Benchmark for BiCuOSe (P4/nmm)

Young's modulus
- lab: 76.5 GPa (298 K)
- lab: 78.8 GPa (powder, 300 K)
- calculated, PBE0: 98 GPa
- calculated, revPBE: 69.1 GPa
- calculated, DFT-LDA: 101 GPa
- calculated, r2SCAN meta-GGA: 88 GPa
- calculated, HSEsol: 110 GPa
- calculated, GGA-PBEsol: 95.2 GPa
- calculated, HSE06 hybrid DFT: 97 GPa
- calculated, r2SCAN0: 102 GPa
- calculated, r2SCAN+D3: 98 GPa
- calculated, AM05: 90.9 GPa
- calculated, r2SCAN+D4: 95.3 GPa
- calculated, optB88-vdW: 81.3 GPa
- calculated, r2SCANh: 94.6 GPa
- calculated, GGA-PBE: 78.1 GPa

Bulk modulus
- lab: 83 GPa (powder, synchrotron XRD in diamond anvil cell)
- calculated, r2SCAN meta-GGA: 86 GPa
- calculated, AM05: 83.9 GPa
- calculated, GGA-PBE: 75.1 GPa
- calculated, MS2: 87.8 GPa
- calculated, BLYP: 59.8 GPa
- calculated, HSE06 hybrid DFT: 86 GPa
- calculated, LAK: 71.4 GPa
- calculated, revTPSS: 87.6 GPa
- calculated, revPBE+D3: 90.4 GPa
- calculated, DFT-LDA: 95.5 GPa
- calculated, GGA-PBEsol: 88.1 GPa
- calculated, PBE+D3: 86.7 GPa
- calculated, PBE0: 87.6 GPa
- calculated, BEEF-vdW: 69.8 GPa

Hole mobility at 300 K
- lab: 8.81 cm²/(V s) (polycrystal, 97.5% dense, 1.1e+18 carriers per cm³, 295 K, Hall mobility, AC Hall effect)
- lab: 22 cm²/(V s) (polycrystal, 1e+18 carriers per cm³, 298 K, undoped, p-type)
- calculated, AMSET without the carriers' screening of phonons (r2SCAN's bands fitted to HSE06's, with spin-orbit coupling): 19 cm²/(V s)